According to DFT (PBE), NbZrCN [R3m, #160] has a ΔH_f of -1.12 eV per atom.
At the SevenNet-0 (machine-learned potential) level, GeSi9 [R3m, #160] shows a compression modulus of 91 GPa.
According to PBE0, BaCaTi2O6 [I-42m, #121] (cell parameters taken from SrCaTi2O6) has a calculated minimum direct band gap of 4.398 eV.
According to r2SCAN meta-GGA, matlockite-type BaFCl [P4/nmm, #129] (P = 2 GPa) has a ΔV/V of -3.775 %.
At the DFT (PBEsol) level, AuAg3In [R3m, #160] shows an atomic volume of 17.9 A^3/atom.
At the HSE06@PBE level, Zn2SSe [Cm, #8] shows a calculated energy gap of 2.78 eV.
According to GW (G0W0@PBE), rock-salt lithium chloride ((110) plane strained biaxially by -2%) has a calculated minimum direct band gap of 9.271 eV. Experiment gives unstrained LiCl (Fm-3m) a band gap of 9.4 eV.
According to rigid-ion Morse (force field), TiGeO4 [F-43m, #216] (remark: without LO-TO splitting) has a highest optical phonon frequency at Γ of 1039 cm^-1.
According to HSE06 hybrid DFT, hexagonal-diamond germanium (P = 4.5 GPa) has a calculated minimum direct band gap of 0.490 eV.
According to DFT-LDA, WNbS2Te2 [P-6m2] (remark: doubtful: it includes the strain energy of another functional's geometry) has a ΔH_f of -0.64 eV per atom.
At the r2SCAN meta-GGA level, an isolated sheet of GeBiSbS4 (in-plane uniaxial ε = +4%, ⊥ shortest lattice translation) (remark: doubtful: the gap is so narrow that the bands may be crossed or inverted) shows a calculated minimum direct band gap of 0.411 eV.
At the WC level, Re2Se3Te [P3m1, #156] shows a DOS within ~0.2 eV of E_F of 0.845 states/eV per atom and a highest spin magnetic moment among all atomic sites of 0.000 μB.